B1-MoN (Fm-3m) was studied in MS2, where its density of states within about 0.2 eV of the Fermi energy equals 0.809 states/eV per atom and its average Fermi velocity equals 6.170 10⁵ m/s.
Within PET-OMat-S (machine-learned potential), RuPdGe (P4/nmm) (+3% biaxial strain in the (001) plane) is found to have a strain energy per atom of 9.825 meV atom⁻¹ and a half-trace of the in-plane stress tensor (compression negative) of 2.814 GPa.
In experiments on unstrained PbS0.5Se0.5 (alloy, Fm-3m), the band gap is 0.33 eV (300 K). Within PBE, Pb2SSe (P21/m) (+2.4% uniaxial strain along [001], other dimensions held) is found to have a computed Eg^dir of 0.407 eV.
Measurements on La2Se3 (I-43d) find a formation enthalpy of -933.5 kJ/mol. Within LDA, La2Se3 (R-3m) is found to have a formation energy from the elements of -1.85 eV atom⁻¹.
In3GaSbAs3 (Pm) (-0.75% biaxial strain in the (001) plane) was studied in PBE+D3, where its strain energy per atom equals 0.987 meV atom⁻¹ and its half-trace of the in-plane stress tensor (compression negative) equals -0.750 GPa.
Within r2SCAN, Al2 O6 Sr1 Zr1 (No. 121) is found to have a computed Eg^dir of 3.244 eV.
As3 B2 Sb1 (No. 164) was studied in PBE+D3, where its density of states within about 0.4 eV of the Fermi energy equals 0.311 states/eV per atom.
Al8 Co1 Cu3 (No. 5) was studied in PBE, where its density of states within about 0.4 eV of the Fermi energy equals 0.395 states/eV per atom.